{"formula": "cubic perovskite AgTaO3", "case": "(001) biaxial strain, ε = -2%", "xc": "DFT (LDA)", "volume [Å3/atom]": 11.7, "experiment": "unstrained AgTaO3 (R3c): volume = 12.10 Å³/atom (diffraction)"}
{"formula": "ordered Ge0.5Sn0.5O2", "sg": "Cmmm", "case": "-3% uniaxial deformation along [010]", "xc": "rigid-ion Morse (force field)", "E_strained − E_unstrained [meV per atom]": 15.31, "uniaxial stress (+ tensile, − compressive) [GPa]": -15.86}
{"formula": "cubic perovskite RbMnF3", "case": "(001) biaxial strain, ε = -4.5%", "xc": "DFT-PBEsol", "largest local magnetic moment (spin contribution) [μB]": 4.343, "mean in-plane stress σ_∥ (positive = tensile) [GPa]": -7.687}
{"formula": "Sn1 Te1", "case": "2D slab", "xc": "DFT-PBEsol", "calculated bandgap energy [eV]": 0.52}
{"formula": "InGa3Al2N6", "sg": "Cm", "case": "-3% biaxial strain in the (001) plane", "xc": "DFT (LDA)", "E_strained − E_unstrained [meV per atom]": 23.87, "mean in-plane stress σ_∥ (positive = tensile) [GPa]": -11.39}
{"formula": "Nb1 S8 Ta1 W2", "sg": "Cmmm", "xc": "PET-OMAD-S (machine-learned potential)", "remark": "without LO-TO splitting", "maximum zone-center phonon frequency (no LO-TO splitting) [cm⁻¹]": 513}
{"formula": "Ba2 Cs1", "sg": "P63/mmc", "xc": "DFT (LDA)", "density [g cm⁻³]": 3.345, "lattice parameter c [Å]": 13.51}
{"formula": "Au1 Co1 Sn2 Zr2", "sg": "R3m", "xc": "PW91", "remark": "doubtful: it includes the strain energy of another functional's geometry", "formation energy per atom [eV/atom]": -0.60}
{"formula": "MgAgAs-type TiPtGe", "case": "+2.4% uniaxial deformation along [001]", "xc": "LAK", "E_strained − E_unstrained [meV per atom]": 4.411, "uniaxial stress (+ tensile, − compressive) [GPa]": 3.183}
{"formula": "InAlO3", "sg": "C2/m", "xc": "DFT-PBEsol", "mean Al-site bond distance (CN = 6) [Å]": 1.960}
{"formula": "Ga4 N3 P1", "sg": "P-6m2", "xc": "DFT (LDA)", "formation energy per atom [eV/atom]": 0.12}
{"formula": "O3 Sc2", "sg": "R-3c", "case": "-2% uniaxial deformation along [1-100]", "xc": "DFT-r2SCAN", "remark": "without LO-TO splitting", "maximum zone-center phonon frequency (no LO-TO splitting) [cm⁻¹]": 657, "experiment": "unstrained O3 Sc2 (Ia-3): highest zone-centre phonon = 669 cm⁻¹ (powder, Raman)"}
{"formula": "ordered AlP0.25Sb0.75", "sg": "Pmm2", "xc": "DFT-r2SCAN", "shear sound speed (polycrystalline) [km s⁻¹]": 3.057, "Debye temperature from elastic constants [K]": 337.1}
{"formula": "As1 In3 N2", "sg": "Imm2", "xc": "DFT-PBE", "density of states within about 0.2 eV of the Fermi energy [states/eV per atom]": 0.096}
{"formula": "cubic SrCl2", "xc": "DFT-PBE", "static dielectric constant ε_0": 8.6, "experiment": "static permittivity = 9.19 (298 K)"}
{"formula": "TiReS4", "sg": "P-6m2", "xc": "LDA (VWN)", "density of states within about 0.2 eV of the Fermi energy [states/eV per atom]": 0.706}